DFT results

Experimentally, SnSe (Pnma) has a formation enthalpy of -21.5 kcal/mol, or -0.466 eV/atom (298 K). Calculations on tin selenide (space group #221) with rSCAN yield an E_form of -0.12 eV/atom. With r2SCAN+rVV10, we obtain for Sn₂SeTe (space group #31) an average volume per atom of 29.9 A^3/atom. With WC, we obtain for Ni₂PtIrW₂ (space group #99) (remark: doubtful) an electronic DOS in a window of about ±0.2 eV centered on the Fermi energy of 0.933 states/eV per atom. Calculations on PF₄ (space group #1) (using the AsF₄ cell parameters) with vdW-DF-C09 (remark: doubtful) yield a harmonic average of the effective mass of holes over crystal directions of 6.401 m0. Calculations on In2Sn3S3Te3 (space group R3m) (on the lattice of In2Ge3S3Te3) with LDA yield an electronic DOS in a window of about ±0.4 eV centered on the Fermi energy of 0.308 states/eV per atom. As measured, unstrained Al4SiC4 (P63mc) has a volume of 11.20 Å³/atom (298 K, diffraction). Calculations on hexagonal Al₄SiC₄ ((0001) biaxial strain, ε = -3%) with HSE06 yield an average volume per atom of 10.6 A^3/atom. With PBEsol, we obtain for AgPdLa₂O₆ (space group #148) (using the La₂PdCuO₆ cell parameters) an electronic DOS in a window of about ±0.2 eV centered on the Fermi energy of 0.479 states/eV per atom. With r2SCAN, we obtain for NiPdPtCr (space group #10) (remark: not the ground state) an E_form of -0.05 eV/atom. Calculations on Bi₄SSeTe₄ (space group #8) with rVV10 yield an electron effective mass of 0.12 m0. Calculations on Mg2ScN (space group R-3m) with LDA yield an E_form of -0.54 eV/atom. With LDA, we obtain for Hf4IrRh3As4 (space group P-43m) a harmonic average of the effective mass of holes over crystal directions of 0.219 m0. Calculations on KAuSe2O8 (space group P-1) (on the lattice of KAuS2O8) with HLE16 yield a computed minimum direct energy gap of 1.837 eV. Calculations on AgTi (space group #166) with r2SCAN yield a cell parameter a of 2.840 Å, a lattice constant c of 14.61 Å, a density of 7.603 g cm⁻³ and a mean nearest-neighbour distance of 2.840 Å. With r2SCAN, we obtain for V₃Ca₂O₈ (space group #12) ((001) biaxial strain, ε = -1.5%) a maximum local spin moment of 0.876 μB, an E(ε) − E(0) of 13.00 meV atom⁻¹ and a half-trace of the in-plane stress tensor (compression negative) of -2.822 GPa. Calculations on Al₈V (space group #139) with PBEsol yield an average volume per atom of 15.6 A^3/atom. With WC, we obtain for Ti₈C₂N₃ (space group #12) an electronic DOS in a window of about ±0.4 eV centered on the Fermi energy of 0.524 states/eV per atom.